First-principles data

GaN5O14 (space group I-4); r2SCAN+D3(BJ); atomic volume: 12 Å³ per atom; vs experiment: GaN5O14 (C2): volume = 12.78 Å³/atom (173 K, diffraction)
Na2La2Sn3O10 (space group I4/mmm); SevenNet-l3i5+D3(BJ) (machine-learned potential); lowest zone-centre optic mode frequency (negative when imaginary): -97.07 cm^-1